Calculated properties

AgCuMgSnTe4 in I-4 (+1% [001] uniaxial strain) was studied in LDA, where its volume equals 31 Å³/atom.
alpha-bismuth telluride (-1.2% [1-100] uniaxial strain) was studied in HISS, where its calculated smallest direct gap equals 1.003 eV. Experiment gives unstrained Bi2Te3 (R-3m) a smallest direct gap of 0.18 eV.
Within LDA, Cs2GeCl2Br2 in I4/mmm is found to have a calculated band gap of 1.6 eV.
K2LiScBr6 in I4/m was studied in GGA-PBEsol, where its calculated band gap equals 3.1 eV.
Sc2PtO2 in I4/mmm was studied in WC, where its formation energy equals -2.7 eV/atom.
InGaAlVAs4 in Pm was studied in HSE, where its calculated band gap equals 1.2 eV.
Na3H2F in I4/mmm was studied in GGA-PBEsol (remark: without LO-TO splitting), where its highest zone-center phonon frequency equals 876 cm-1.
Within r2SCAN+rVV10, SnB2ZrS3O3 in P1 (using the PbB2ZrS3O3 cell parameters) is found to have a calculated smallest direct gap of 2.308 eV.
Within r²SCAN, RbNaS in P-6m2 is found to have a volume of 30 Å³/atom. In experiments on RbNaS (P4/nmm), the volume is 27.78 Å³/atom (diffraction).
MgZn5O6 in P-3m1 (at p = 3 GPa) was studied in HSE, where its calculated band gap equals 3.2 eV.
TaMo6 in R-3m (-1% biaxial strain parallel to (0001)) was studied in r²SCAN, where its lattice constant a equals 4.438 Å, its lattice constant c equals 19.41 Å, its density equals 11.39 g/cm³, its mean distance to the nearest neighbour equals 2.714 Å, its shortest distance from Ta to its first shell of neighbours equals 2.733 Å and its longest distance from Ta to its first shell of neighbours equals 2.796 Å.
Within GGA-PBEsol, K2TaNbO6 in Imm2 (+2% biaxial strain parallel to (010)) (remark: without LO-TO splitting) is found to have a highest zone-center phonon frequency of 884 cm-1.
YPO2F2 in P-4m2 was studied in optB88-vdW, where its formation energy equals -2.7 eV/atom.
Al3N2P in Imm2 was studied in r2SCAN+rVV10 (remark: doubtful: it includes the strain energy of another functional's geometry), where its formation energy equals -1.2 eV/atom.
Ta2Si3C4Ge in R3m (at 6 GPa) was studied in r²SCAN (remark: without LO-TO splitting), where its highest zone-center phonon frequency equals 825 cm-1.
InGa3AlSb5 in R3m was studied in PET-OMAD-S (machine-learned potential), where its shear modulus (Hill average) equals 24.64 GPa, its Young's modulus (Hill average) equals 62.85 GPa, its elastic constant C11 equals 84.01 GPa, its elastic constant C12 equals 30.04 GPa, its elastic constant C13 equals 24.83 GPa and its elastic constant C33 equals 92.77 GPa.
Within RS-DDH+SOC, Mg5SSeTe3 in R3m (+1.6% [0001] uniaxial strain) is found to have a calculated smallest direct gap of 2.600 eV.
Within GGA-PBEsol, Ni2PtAg3Bi6 in R-3 (+1% biaxial strain parallel to (0001)) is found to have a lowest optical phonon at the zone centre (negative if imaginary) of 53.83 cm⁻¹.
AlBNP in P3m1 (at p = 20 GPa) was studied in r²SCAN, where its calculated smallest direct gap equals 2.036 eV.
Within r2SCAN+D3(BJ), In2S2Se in I4_1md is found to have a mean electron effective mass of 0.28 m_e.
Within LDA, MgCd2SeTe2 in P3m1 is found to have a calculated smallest direct gap of 0.763 eV.
NbRu2Ga in Fm-3m (on the lattice of VRu2Ga) was studied in SCAN, where its density of states within about 0.2 eV of the Fermi level equals 0.046 states/eV per atom.
Within MACE-MPA-0 (machine-learned potential), rhombohedral nickel subsulfide is found to have a volume of 13 Å³/atom. Experimentally, it has a volume of 13.60 Å³/atom (diffraction).
Within r²SCAN, AgTlSTe in I2_12_12_1 is found to have a density of 6.522 g/cm³, a mean distance to the nearest neighbour of 2.630 Å, a lattice constant a of 6.117 Å, a lattice constant b of 6.326 Å, a lattice constant c of 12.42 Å and a mean distance from the Tl site to its 4 nearest neighbours of 2.738 Å.